First-principles data

Formula, Space group, Functional, Volume [Å³/atom], expt.
matlockite-type BaFBr, P4/nmm, r2SCAN meta-GGA, 25.4, volume 25.20 Å³/atom (diffraction)